We ran RS-DDH on N_{O} in rhombohedral FrO3Sb in R-3 (1 in 18) and found that its theoretical gap between the highest occupied and lowest unoccupied levels is 4.491 eV, its net spin magnetisation per cell is 1 Bohr magnetons and its highest spin moment of any atom is 0.785 Bohr magnetons.

When La_{Ti} in 1T-titanium(IV) sulfide (1 in 9) is calculated with rVV10, the density of states within about 0.4 eV of the Fermi energy is 0.270 states/eV per atom.

When neutral O_{i} in rhombohedral Bi2O6SnSr in R3 (30-atom cell, from the pure elements) is calculated with rSCAN (remark: doubtful: it includes the strain energy of another functional's geometry), the formation enthalpy is 0.7 eV.

When the (11-20) surface of rhombohedral GdSe2Tl in R-3m (8.3 Å film) is calculated with HSE, the highest spin moment of any atom is 6.893 Bohr magnetons.

When the (11-20) surface of rhombohedral AuBrCa2O2 in R-3m (5.7 Å film) is calculated with HSE, the surface energy per unit area is 0.7 J m-2.

We ran SevenNet-0 (machine-learned potential) on tetragonal Br2K4O in I4/mmm and found that its volume per atom is 33 Å³/atom. When it is measured, the volume is 31.25 Å³/atom (diffraction).

When the (110) surface of Zr2NbIn in P4/mmm (7.5 Å film) is calculated with HSE12s+SOC, the workfunction is 4.3 eV.

We ran r²SCAN on CuSbSnS4 in Imma and found that its density of states within about 0.4 eV of the Fermi energy is 0.219 states/eV per atom.